DFT results

1. CoP2 (cobalt diphosphide) in P2_1/c, #14: rev-vdW-DF2 volume per atom 13.1 Å³/atom
2. beta1-NiZn in P4/mmm: rev-vdW-DF2 volume per atom 11.9 Å³/atom [observed: volume = 12.19 Å³/atom (diffraction)]
3. monoclinic molybdenum dioxide in P2_1/c, #14: rev-vdW-DF2 volume per atom 11.0 Å³/atom [observed: volume = 10.96 Å³/atom (diffraction)]
4. Al3Hf5 in P6_3/mcm, #193: rev-vdW-DF2 (remark: has imaginary modes) volume per atom 20.0 Å³/atom
5. MoCl4 (molybdenum tetrachloride) in P-31m, #162: rev-vdW-DF2 (remark: has imaginary modes; open d shells are described poorly without a U) volume per atom 23.3 Å³/atom
6. Al8Mo3 in C2/m, #12: rev-vdW-DF2 volume per atom 15.1 Å³/atom
7. VO3 in C2/m: rev-vdW-DF2 (remark: has imaginary modes; open d shells are described poorly without a U) volume per atom 14.3 Å³/atom
8. diamond cubic silicon in Fd-3m, #227: rev-vdW-DF2 volume per atom 20.3 Å³/atom [observed: volume = 20.02 Å³/atom (diffraction)]
9. Magnéli phase Ti6O11: rev-vdW-DF2 (remark: has imaginary modes; open d shells are described poorly without a U) volume per atom 10.6 Å³/atom [observed: volume = 10.52 Å³/atom (diffraction)]
10. RhI3 (rhodium(III) iodide) in C2/m, #12: rev-vdW-DF2 volume per atom 33.0 Å³/atom
11. RhP3 (rhodium triphosphide) in Im-3, #204: rev-vdW-DF2 volume per atom 16.3 Å³/atom
12. ScCl3 (scandium chloride) in R-3, #148: rev-vdW-DF2 (remark: has imaginary modes) volume per atom 25.9 Å³/atom [observed: volume = 26.11 Å³/atom (293 K, diffraction)]
13. ZrBr4 (zirconium tetrabromide) in P2/c, #13: rev-vdW-DF2 (remark: has imaginary modes) volume per atom 32.9 Å³/atom
14. NiSi in Pnma, MnP type structure: RPBE volume per atom 12.5 Å³/atom [observed: volume = 12.10 Å³/atom (diffraction)]
15. tetragonal Nb4N3: rev-vdW-DF2 volume per atom 11.9 Å³/atom
16. fcc nickel hydride: rev-vdW-DF2 volume per atom 6.4 Å³/atom
17. L12 Al3Sc in Pm-3m: rev-vdW-DF2 volume per atom 17.2 Å³/atom
18. marcasite-type ruthenium diphosphide: rev-vdW-DF2 volume per atom 14.7 Å³/atom [observed: volume = 14.42 Å³/atom (diffraction)]
19. zeta-Zn13Co: rev-vdW-DF2 volume per atom 14.3 Å³/atom [observed: volume = 14.32 Å³/atom (diffraction)]
20. Co5B16 in Pmma, #51: rev-vdW-DF2 volume per atom 7.2 Å³/atom
21. zincblende aluminum phosphide: rev-vdW-DF2 (remark: has imaginary modes) volume per atom 20.7 Å³/atom
22. α-boron suboxide: rev-vdW-DF2 volume per atom 7.3 Å³/atom [observed: volume = 7.34 Å³/atom (diffraction)]
23. Ta in Im-3m: PBEsol volume per atom 17.7 Å³/atom [observed: volume = 18.06 Å³/atom (diffraction)]
24. β-tungsten diphosphide: rev-vdW-DF2 volume per atom 14.9 Å³/atom [observed: volume = 14.64 Å³/atom (diffraction)]
25. MoCl3 (molybdenum trichloride) in C2/c, #15: rev-vdW-DF2 (remark: open d shells are described poorly without a U) volume per atom 22.3 Å³/atom [observed: volume = 22.32 Å³/atom (diffraction)]
26. L12 trinickel aluminide: rev-vdW-DF2 volume per atom 11.2 Å³/atom
27. fcc palladium: rev-vdW-DF2 volume per atom 15.0 Å³/atom [observed: volume = 14.71 Å³/atom (diffraction)]
28. CdCl2-type nickel iodide: rev-vdW-DF2 (remark: open d shells are described poorly without a U) volume per atom 28.6 Å³/atom
29. L10 ZnPd: rev-vdW-DF2 volume per atom 14.2 Å³/atom [observed: volume = 14.06 Å³/atom (diffraction)]
30. tetragonal pentatungsten trisilicide: rev-vdW-DF2 volume per atom 14.4 Å³/atom
31. Sc5Si3 in P6_3/mcm, #193: rev-vdW-DF2 volume per atom 19.4 Å³/atom
32. Ti3P in P42/n: rev-vdW-DF2 volume per atom 15.2 Å³/atom